[DFT-HSE06] ordered Hg0.75Zn0.25Se0.25Te0.75 (space group Cm, no. 8): average volume per atom = 32.1 Å^3/atom
[r2SCAN+D3(BJ)-ATM] Mg2GeSe4 (space group Fd-3m, no. 227), at 1.5 GPa: average volume per atom = 22.2 Å^3/atom
[DFT-HSE06] intermetallic Sc3CoPt2 (space group P4/mmm, no. 123): average volume per atom = 17.3 Å^3/atom
[DFT-PBEsol] intermetallic ZrIr2Zn (space group P4/mmm, no. 123), under biaxial strain of +1.5% in the (110) plane: average volume per atom = 15.5 Å^3/atom
[r2SCAN+D3(BJ)] Ag2N2C2SO (space group Pm): average volume per atom = 16.5 Å^3/atom
[DFT-PBEsol] cesium silver fluoride (Cs3AgF6) (space group P-1, no. 2), at 4 GPa (remark: doubtful: the cells may be in different spin or electronic states, so their differences needn't come from the stated change): average volume per atom = 19.3 Å^3/atom
[revTPSS] barium lanthanum niobium oxide (Ba2LaNbO6) (space group R-3, no. 148): average volume per atom = 16.3 Å^3/atom; vs experimental value: Ba2LaNbO6 (C2/m): volume 15.61 Å³/atom (300 K, diffraction)
[DFT-r2SCAN] BaSn2O3 (space group C2/c): average volume per atom = 20.9 Å^3/atom
[DFT-r2SCAN] sodium aluminum telluride (NaAlTe2) (space group P-4m2, no. 115): average volume per atom = 34.1 Å^3/atom
[MACE-MPA-0 (machine-learned potential)] MnCoRuSn (space group Pmmm): average volume per atom = 14.5 Å^3/atom
[SevenNet-l3i5 (machine-learned potential)] cesium strontium lead selenide (Cs2SrPb2Se4) (space group C2/m, no. 12), under biaxial strain of -0.5% in the (001) plane: average volume per atom = 38.7 Å^3/atom
[PET-OMat-S (machine-learned potential)] Ga2In2N3As (space group Cm, no. 8): average volume per atom = 16.6 Å^3/atom
[DFT-PBEsol] GaB2P3 (space group P3m1, no. 156), under biaxial strain of -1.6% in the (0001) plane: average volume per atom = 13.8 Å^3/atom
[PET-OMat-S (machine-learned potential)] intermetallic BaHfBi2 (space group R-3m, no. 166): average volume per atom = 34.6 Å^3/atom
[DFT (LDA)] ordered HgGeP1.5As0.5 (space group C2, no. 5): average volume per atom = 22.8 Å^3/atom
[DFT-HSE06] strontium copper iron boride (SrCuFeB2) (space group I-4m2, no. 119) (remark: doubtful): average volume per atom = 15.0 Å^3/atom
[DFT-HSE06] intermetallic SrCaAu2Zn (space group Imm2, no. 44): average volume per atom = 25.2 Å^3/atom
[r2SCAN+SOC] intermetallic TiRuGa (space group Imma, no. 74): average volume per atom = 15.1 Å^3/atom
[DFT (LDA)] intermetallic TiNbVW (space group F-43m, no. 216), at 3 GPa: average volume per atom = 14.8 Å^3/atom
[DFT-PBEsol] V2CO (space group P4/mmm) (remark: not the ground state): average volume per atom = 8.8 Å^3/atom
[DFT-PBEsol] Mg3BN3 (magnesium boron nitride) (space group P4/mmm, no. 123), under biaxial strain of -0.8% in the (001) plane: average volume per atom = 10.5 Å^3/atom; vs experimental value: unstrained Mg3BN3 (P63/mmc): volume 12.46 Å³/atom (diffraction)
[r2SCAN+D4] Ba2HgO2Br2 (space group C2/m), -1.2% uniaxial strain along [001]: average volume per atom = 26.1 Å^3/atom
[DFT-HSE06] Cd2Pb3S2Se3 (space group R3m, no. 160): average volume per atom = 25.6 Å^3/atom
[MACE-MPA-0 (machine-learned potential)] CuPSe (space group Pmn2_1, no. 31): average volume per atom = 18.0 Å^3/atom
[SCAN] Y2SSeH2 (space group P-3m1): average volume per atom = 15.9 Å^3/atom
[PET-OMat-S+D3(BJ) (machine-learned potential)] GaCl2I (space group C2/m, no. 12): average volume per atom = 34.2 Å^3/atom
[SevenNet-l3i5 (machine-learned potential)] LiCa4B3N6 (space group Im-3m): average volume per atom = 12.8 Å^3/atom; vs experimental value: volume 12.86 Å³/atom (diffraction)
[DFT-PBEsol] RuNi (space group Pmmn): average volume per atom = 12.0 Å^3/atom
[OFR2] Sc2Se3 (scandium(III) selenide) (space group R-3c, no. 167): average volume per atom = 23.7 Å^3/atom
[r2SCAN-L] intermetallic Nb2MoCu (space group P4/mmm, no. 123): average volume per atom = 16.0 Å^3/atom
[PET-MAD-S 1.6 (machine-learned potential)] Zr2MoAu (space group P4/mmm): average volume per atom = 19.3 Å^3/atom
[HSE06+D3(BJ)] HfSn2Se4Te2 (space group C2/m) (remark: doubtful: it relaxed to a cell whose proportions differ from the given one's by over 8%): average volume per atom = 26.1 Å^3/atom